{"compound": "Mn1 O6 Sn2", "space_group": "P-421m", "method": "derived from a Pourbaix diagram (r2SCAN+U, with tabulated energies of ions and oxides)", "largest thermodynamic driving force for aqueous decomposition at pH 0 over the 1.23 to 1.8 V potential window, normalized per Mn atom [eV]": 1.08}
{"compound": "Ba1 Mn2 O3", "space_group": "Immm", "method": "derived from a Pourbaix diagram (r2SCAN+U, with tabulated energies of ions and oxides)", "largest thermodynamic driving force for aqueous decomposition at pH 0 over the 1.23 to 1.8 V potential window, normalized per Mn atom [eV]": 4.34}